1. paraelectric antimony sulfide iodide: HSE06 hybrid DFT theoretical minimum direct energy gap 2.39 eV, theoretical Eg^SOC 2.03 eV; vs measured: smallest direct gap 1.88 eV (paraelectric, along c, 298 K, E parallel to c, absorption edge), band gap 1.88 eV
2. VOs (space group Pm-3m): r2SCAN meta-GGA crystal density 14.69 g/cm^3, energy above the lowest-energy combination of other phases 13 meV per atom, cohesive energy of the solid 6.72 eV atom⁻¹, DOS at the Fermi level 0.76 per eV per atom
3. RbYU2O8 (space group R-3m): HSE06 hybrid DFT theoretical minimum direct energy gap 3.86 eV
4. Sn3(SO4)2(SeO4)4 (space group #147): r²SCAN+rVV10 heat of formation -1.12 eV atom⁻¹
5. CoNi2Rh2IrPt4 (space group #99): DFT (PBEsol) bulk modulus B0 275 GPa
6. Ni6Ge2B (space group P-62m), (20-21) surface, no spin: r2SCAN meta-GGA WF 4.86 eV
7. α-ThSi2-type lanthanum disilicide (space group #141), compare: mixture: DFT (PBEsol) V_PBEsol 20.99 Å³/atom, formation energy calculated with the PBEsol functional -0.727 eV atom⁻¹; vs measured: formation enthalpy -44.4 kcal/mol (298 K)
8. Cu3Pt3Ru4Ir2O24 (space group #71): r2SCAN meta-GGA bulk modulus B0 236 GPa